First-principles data

Formula; Space group; System; Method; Remark; Result; measured
Ti3MgC; Pm-3m; -; DFT-LDA; without LO-TO splitting; highest Γ-point phonon frequency 672 cm⁻¹; -
KMgRhCl₆; P312; -; DFT (PBEsol); without LO-TO splitting; highest Γ-point phonon frequency 340 cm⁻¹; -
Cs₂AsCl₅; I4mm; in the Fr₂AsCl₅ lattice; HSE06 hybrid DFT; -; theoretical band gap 4.2 eV; -
ZnS; P6₃mc; under 10 GPa pressure; Stillinger-Weber (force field); -; atomic volume 18 Å^3/atom; ZnS (4-layer polytype, P63mc) at ambient pressure: volume 19.81 Å³/atom (diffraction)
wurtzite CdO; P6₃mc; +2% axial strain in the [11̄00] direction; DFT (PBEsol); -; atomic volume 16 Å^3/atom; unstrained CdO (Fm-3m): volume 12.94 Å³/atom (diffraction)
B5P4Sb; Imm2; -; LMBJ; -; hole effective mass (harmonic mean over directions) 0.364 m₀; -
Cs3K3Br2ClI3; Cm; -; HISS; doubtful: it includes the strain energy of another functional's geometry; ΔE_mix vs. R3m CsKBrI and R3m CsKClI 1.006 meV/atom; -
BeHg₂ZnTe₄; R3m; under biaxial strain of +1.2% in the (101̄0) plane; HSE06 hybrid DFT; -; "theoretical direct band gap 0.705 eV; strain energy 2.231 meV/atom; average of the two in-plane principal stresses (tension taken as positive) 0.972 GPa"; -
SrAgSi3; I4mm; -; r2SCAN-L; -; atomic volume 20 Å^3/atom; -
3R graphite (C); -; under biaxial strain of -1.6% in the (0001) plane; r2SCAN+rVV10; -; lowest ω_opt(Γ) (< 0 if imaginary) 874.4 cm⁻¹; -
HfTi₂Al₄; I4/mmm; -; DFT (PBEsol); -; "elastic stiffness coefficient c33 198.6 GPa; elastic stiffness coefficient c44 78.08 GPa; polycrystalline Poisson's ratio ν (Hill average) 0.239; aggregate compressional wave velocity VP 6.348 km s⁻¹; polycrystalline transverse sound velocity 3.717 km s⁻¹; elastic Debye temperature θD 479.8 K"; -
ordered ZnS₀.₄Se₀.₂Te₀.₄; R3m; +1.5% axial strain in the [11̄00] direction; r2SCAN meta-GGA; -; "strain energy 1.291 meV/atom; uniaxial stress (+ tensile, − compressive) 1.164 GPa"; -
Mn₃GaN; P4̄m2; in the Mn₃AgN lattice; DFT (PBEsol); -; magnetization M 0.0 μ_B/atom; -
ordered Hg₀.₅Cd₀.₅S₀.₅Te₀.₅; P3m1; -; DFT (PBEsol); -; highest Γ-point phonon frequency of the simulation cell 246.5 cm⁻¹; -
CsNaMgO2; C2/c; -; rev-vdW-DF2+U; doubtful; hole effective mass (harmonic mean over directions) 3.292 m₀; -
LaAg₃Au; Imm2; -; HSE06 hybrid DFT; doubtful: the cell and its end members may not have kept one structure; ΔE_mix vs. I4/mmm LaAu₄ and I4/mmm LaAg₄ -22.34 meV/atom; -
YAl₂; P6/mmm; under biaxial strain of -1% in the (0001) plane; MS-B86bl; doubtful; strain energy 1.880 meV/atom; -
Pb₃Ge₅; R3m; -; HSE06 hybrid DFT; -; theoretical band gap 0.0 eV; -
PdPtSn₂; Pmn2₁; -; DFT (PBEsol); -; atomic volume 19 Å^3/atom; -
InBi; P4/nmm; -; r2SCAN meta-GGA; -; "density of electronic states g(E) within roughly 0.2 eV on either side of the Fermi level 0.233 states/eV per atom; average Fermi velocity 6.125 10⁵ m/s"; -
ZrTaSi; Fmmm; -; PET-OMAD-S (machine-learned potential); -; bulk elastic modulus 153 GPa; -
Ca₂SnTe₂Se; C2/m; -; DFT (PBEsol); doubtful: it relaxed to a cell whose proportions differ from the given one's by over 8%; "hole effective mass (harmonic mean over directions) 0.285 m₀; Hill shear modulus 26.17 GPa; Hill Young's modulus EH 65.68 GPa; highest Γ-point phonon frequency of the simulation cell 222.2 cm⁻¹; ΔE_mix vs. P3̄m1 Ca₂SnTe₃ and P3̄m1 Ca₂SnSe₃ 31.25 meV/atom; polycrystalline Poisson's ratio ν (Hill average) 0.255"; -
Cu3Au-type Mn₃Ge; -; -2.4% axial strain in the [001] direction; r2SCAN meta-GGA; -; magnetization M 2.3 μ_B/atom; unstrained Mn3Ge (D0_22, I4/mmm): saturation moment per atom 0.23 μB (298 K, composition Mn3.4Ge)
MgAu5Al; P4/mmm; -; HSE06 hybrid DFT; -; density of electronic states g(E) within roughly 0.2 eV on either side of the Fermi level 0.284 states/eV per atom; -
Rb₃WO₃F₃; R3; -; HISS; -; CBM effective mass 2.29 m₀; -
Sc₆PtAuIn₄; I4/mmm; -; r2SCAN meta-GGA; -; density of electronic states g(E) within roughly 0.4 eV on either side of the Fermi level 0.691 states/eV per atom; -
Pb3Si5; Pmm2; -; DFT (PBEsol); -; "density of electronic states g(E) within roughly 0.4 eV on either side of the Fermi level 0.270 states/eV per atom; Hill shear modulus 18.24 GPa; Hill Young's modulus EH 49.18 GPa; highest Γ-point phonon frequency of the simulation cell 450.3 cm⁻¹; polycrystalline Poisson's ratio ν (Hill average) 0.348; aggregate compressional wave velocity VP 3.621 km s⁻¹"; -
LaGe₂NbO₈; I4̄; -; DFT (PBEsol); -; "lowest ω_opt(Γ) (< 0 if imaginary) 57.57 cm⁻¹; direction-averaged optical dielectric constant 5.455; static refractive index n(0) averaged over directions 2.336; birefringence Δn (ne − no) -0.088"; -
ZrSi₂CGe₂; Imm2; under biaxial strain of +3% in the (100) plane; HISS; doubtful; strain energy 22.79 meV/atom; -
Mo₃Pt; P2/m; -; DFT (PBEsol); -; atomic volume 15 Å^3/atom; Mo3Pt (Pm-3n): volume 15.50 Å³/atom (diffraction)
Zr₃Pt; Pm3̄n; in the Ti₃Pt lattice; HSE03; -; theoretical band gap 0.0 eV; -
W₂Ti₂CuAl₃; P4mm; -; PET-MAD-S 1.6 (machine-learned potential); -; lowest ω_opt(Γ) (< 0 if imaginary) 105.4 cm⁻¹; -